First-principles data

[HSE06] Sr3Al2O6 (P21): calculated Eg = 5.4 eV; vs lab value: Sr3Al2O6 (Pa-3): band gap 6.3 eV
[DD-r²SCANH with spin-orbit coupling] trigonal Ba3ZnNb2O9 (P-3m1, no. 164): calculated Eg = 5.1 eV
[DD-RSH-CAM with spin-orbit coupling] rhombohedral YInSe3 (R3m, no. 160): calculated Eg = 1.7 eV
[r2SCAN] ErPtGe (Pnma) (remark: 4f levels left out): calculated Eg = 0.0 eV
[optB86b-vdW] PdIn4 (P4/nbm): calculated Eg = 0.0 eV
[HSE06] luzonite-type In0.25Ga0.75N: calculated Eg = 2.2 eV; vs lab value: In0.25Ga0.75N (alloy, wurtzite, P63mc): band gap 2.71 eV (film, spectroscopic ellipsometry)
[r2SCAN] orthorhombic Li3Ni4Cu (Pmna, no. 53): calculated Eg = 0.0 eV
[r²SCANh] monoclinic La2Be2O5 (C2/c, no. 15): calculated Eg = 5.4 eV